Simulation summary

alpha-GeTe [R3m] by AM05 → bulk elastic modulus 39 GPa; vs experiment: bulk modulus 36.7 GPa (resonant ultrasound spectroscopy at room temperature)